According to HSE, TiNbZn4 in F-43m (-4.5% biaxial strain in the (001) plane) has a calculated band gap of 0.00 eV.

At the PBE0 level, Li2SnGeS4 in Cm shows a calculated band gap of 3.24 eV.

At the GGA-PBEsol level, TaTiCo2 in P4/mmm shows a calculated band gap of 0.00 eV.

At the r²SCAN level, MnAl6 in Cmcm (-2.4% uniaxial strain along [010], other dimensions held) shows a calculated band gap of 0.00 eV. Measurements on unstrained MnAl6 (Cmcm) find a band gap of 0 eV (metallic, no gap).

According to HSE06@PBE, KAuCl4 in P2_1/c (uniaxial strain ∥ [010]: +2.4%) has a calculated band gap of 2.79 eV.

According to GW (G0W0 from r²SCAN), Ba3GeO in Pnma has a calculated band gap of 0.68 eV. When Ba3GeO (Pnma) is measured, the band gap is 0.58 eV (orthorhombic inverse perovskite, ceramic, 300 K, diffuse reflectance).

According to LDA, β-Nb2C (strained +3.38% in shear between [11-20] and [1-100]) has a calculated band gap of 0.00 eV. Measurements on unstrained NbC0.5 (alloy, orthorhombic) find a band gap of 0 eV (a metal, no gap).

At the HSE level, CrPt3As2 in Ibam (remark: not the ground state) shows a calculated band gap of 0.00 eV.

At the LDA level, MoTiSe2Te2 in P3m1 (at 1.5 gigapascals) shows a calculated band gap of 0.00 eV.

At the HSE level, SrZnBiF in P4/nmm (+1% biaxial strain in the (001) plane) shows a calculated band gap of 0.40 eV.

According to LDA, Sc2InAlN4 in P4mm has a calculated band gap of 0.15 eV.

At the LDA level, Mn3Ge in P6_3/mmc (at 12 gigapascals) shows a calculated band gap of 0.00 eV. In the lab, Mn3Ge (phase not stated) at ambient pressure shows a band gap of 0 eV (a metal, no gap).

At the rVV10 level, Sn3TaTeSe7 in Pm shows a calculated band gap of 0.00 eV.

According to MS0, Ru7Ir in I4/mmm has a calculated band gap of 0.00 eV.

According to OFR2, BaPbO2 in P4/mmm (cell parameters taken from BaCaO2) has a calculated band gap of 0.44 eV.

According to GW (G0W0 from r²SCAN), C2H4Sb4 in Cc has a calculated band gap of 1.82 eV.